Computed values

## ZrNb3 (Cmmm)
GGA-PBE results
D(E) averaged from about 0.2 eV below to about 0.2 eV above E$_{F}$: 1.596 states/eV per atom
average electron speed at the Fermi level: 3.583 10⁵ m/s

## Ba1 Hf1 Mo1 O6 (F$\bar{4}$3m, #216)
GGA-PBE results
average electronic part of the relative permittivity: 6.194

## rock-salt SrSe, at a pressure of 2 GPa
GGA-PBE results
cell volume per atom: 29.8 A^3/atom
experiment: SrSe (Fm-3m) at ambient pressure: volume 30.23 Å³/atom (diffraction)

## CdCl2-type NiCl$_{2}$ (R$\bar{3}$m, #166), +1% equibiaxial strain in (0001)
rev-vdW-DF2 results
cell volume per atom: 19.7 A^3/atom
experiment: unstrained NiCl2 (R-3m): volume 20.31 Å³/atom (diffraction)

## Mo1 Pt1 (P4/mmm, #123)
GGA-PBE results
cell volume per atom: 15.5 A^3/atom

## Ba1 O2 Sn1 (P4mm, #99)
GGA-PBEsol results
hole eff. mass (directional harmonic avg.): 0.957 m₀

## cubic ZnTe, +1.5% biaxial strain parallel to (001), zero out-of-plane strain
GGA-PBE results
mean NN distance: 2.704 Å
shortest bond length from Te to its first coordination sphere: 2.704 Å
largest Te–ligand distance in the first coordination shell: 2.704 Å

## Hf1 O4 Sn1 (P$\bar{4}$m2, #115)
WC results
calculated direct gap E$_{g}$,dir: 1.998 eV